Simulation summary

r2SCAN+D4 run on K2NaLiTeSe (I212121) (remark: doubtful: it includes the strain energy of another functional's geometry) finished: formation energy = -1.3 eV per atom
DFT (r2SCAN) run on Mg4AuGa (I422, tetragonal), with the lattice vectors of Mg4CuGa finished: density of states within about 0.2 eV of the Fermi level = 0.353 states/eV per atom
DFT (PBEsol) run on Ca2SeF2 (I4/mmm, tetragonal) finished: volume = 17 Å³ per atom
DFT (PBEsol) run on Cd2HgZnS4 (R3m), +2% uniaxial strain along [1-100] finished: energy relative to the unstrained cell = 1.561 meV/atom, uniaxial stress, positive in tension = 1.087 GPa
DFT (PBEsol) run on γ-magnesium orthogermanate, -3% [001] uniaxial strain finished: volume = 10 Å³ per atom [measured: unstrained Mg2GeO4 (Fd-3m): volume 10.01 Å³/atom (diffraction)]
TASK run on CaSrGe (F-43m, cubic) (remark: doubtful) finished: hole mass (harmonic mean over directions) = 0.807 m_e
DFT (PBEsol) run on Ga2SnTe4 (C2/m, monoclinic) (remark: without LO-TO splitting) finished: highest zone-center phonon frequency = 187 cm⁻¹
hybrid DFT (HSE06) run on MgZn2Te3 (P3m1, trigonal), with the lattice vectors of MgCd2Te3 finished: computed band gap = 1.7 eV